According to DFT-r2SCAN, Ba6CoNi2Ge3 (space group Cm) (remark: doubtful) has a maximum site-projected spin moment of 1.818 μB and a mixing energy relative to Ba$_2$NiGe and Ba$_2$CoGe in the R3m structure of -9.592 meV per atom.
At the DFT-r2SCAN level, NiGeO3 (space group R-3) shows a maximum site-projected spin moment of 1.683 μB.
According to DFT-HSE06, CoC2N2SeS (space group Cm) has a maximum site-projected spin moment of 2.561 μB.
According to r2SCAN+SOC, CrK$_2$H$_5$ (space group P4/mmm, no. 123) (remark: not the ground state) has a maximum site-projected spin moment of 2.983 μB and a maximum absolute m$_{orb}$ over all atomic sites of 0.012 μB.
Measurements on unstrained RuScBa2O6 (Fm-3m) find an ordered moment of 2.04 μB (for Ru, 3 K, neutron powder diffraction). At the vdW-DF-cx+U level, rhombohedral RuScBa₂O₆ (space group R3̄m) (on the lattice of Ba2LaRuO6) shows a maximum site-projected spin moment of 1.866 μB.
At the sX-LDA level, cubic FeBaO$_3$ (pressure: 3 GPa) shows a maximum site-projected spin moment of 4.424 μB.
According to HSE06+D3(BJ), VAl$_3$O$_4$Cl$_4$ (space group Fmm2, no. 42) (cell parameters taken from Sc$_3$VO$_4$Cl$_4$) has a maximum site-projected spin moment of 1.688 μB.
According to PBEsol+U, MnSiO$_3$ (space group R-3, no. 148) (under biaxial strain of -0.8% in the (0001) plane) has a maximum site-projected spin moment of 4.592 μB.